DyGa3 (Pm-3m): theory against experiment

Volume. Calculations give 19.91 Å³/atom with BEEF-vdW and 18.93 Å³/atom with DFT-r2SCAN. In the lab it is 19.48 Å³/atom (diffraction).